With TASK, we obtain for Ag<sub>3</sub>Au<sub>3</sub>O<sub>4</sub> (R-3m, #166) (+1.2% [0001] uniaxial strain) a N(E) within ~0.2 eV of E<sub>F</sub> of 0.702 states/eV per atom.
Calculations on Cu<sub>3</sub>AsTe<sub>4</sub> (I-42m, #121) (shear strain of +4.5% between the [110] and [001] directions) with optB88-vdW yield a N(E) within ~0.2 eV of E<sub>F</sub> of 0.512 states/eV per atom, an energy relative to the unstrained structure of 3.810 meV per atom and a tangential stress of 0.939 GPa.
Calculations on In<sub>2</sub>Ga<sub>7</sub> (P-31m, #162) with WC (remark: doubtful) yield a N(E) within ~0.2 eV of E<sub>F</sub> of 0.333 states/eV per atom.
Calculations on InSc2CSn (P4/mmm) (on the lattice of AgSc2CSn) with vdW-DF yield a N(E) within ~0.2 eV of E<sub>F</sub> of 0.397 states/eV per atom.
With DFT (LDA), we obtain for ZrNb<sub>5</sub>Ir<sub>2</sub> (P-4m2, #115) a N(E) within ~0.2 eV of E<sub>F</sub> of 0.659 states/eV per atom.
In the lab, FeNi (alloy, Fm-3m) shows an ordered moment of 2.6 μB (for Fe, neutron diffuse scattering). Calculations on L10 FeNi (P4/mmm) with r2SCAN-L yield a N(E) within ~0.2 eV of E<sub>F</sub> of 0.597 states/eV per atom, an avg. Fermi velocity v<sub>F</sub> of 5.020 10⁵ m/s, a spin polarisation of the electronic states near the Fermi level of -52.13 % and a maximum local spin moment of 2.720 μB.
With hybrid DFT (HSE06), we obtain for ZrTiSe2Te2 (P3m1) (at 1.5 GPa) a N(E) within ~0.2 eV of E<sub>F</sub> of 0.157 states/eV per atom.
With vdW-DF2, we obtain for delta′-niobium(III) nitride (P6<sub>3</sub>/mmc, #194) (under 1.5 GPa pressure, NiAs-type starting geometry) a N(E) within ~0.2 eV of E<sub>F</sub> of 0.335 states/eV per atom, an avg. Fermi velocity v<sub>F</sub> of 4.139 10⁵ m/s and a H − H(P63/mmc) of -38.77 meV per atom.
With DFT (r2SCAN), we obtain for Hf<sub>4</sub>FeCu<sub>3</sub> (Pmmm, #47) (+1.6% biaxial strain parallel to (001)) (remark: doubtful: a missing or small moment may come from starting with too little spin, or none) a N(E) within ~0.2 eV of E<sub>F</sub> of 0.966 states/eV per atom.
With DFT-PBEsol, we obtain for La6InGa (P-6m2) a N(E) within ~0.2 eV of E<sub>F</sub> of 1.223 states/eV per atom.
With DFT-PBEsol, we obtain for Ti<sub>5</sub>TeS<sub>3</sub> (Cm, #8) (cell parameters taken from Zr<sub>5</sub>TeS<sub>3</sub>) (remark: doubtful: a control may not isolate what it is meant to, or may not be quite as described) a N(E) within ~0.2 eV of E<sub>F</sub> of 0.767 states/eV per atom.
With hybrid DFT (HSE06), we obtain for Hf<sub>3</sub>Sn (Cmcm, #63) a N(E) within ~0.2 eV of E<sub>F</sub> of 0.512 states/eV per atom.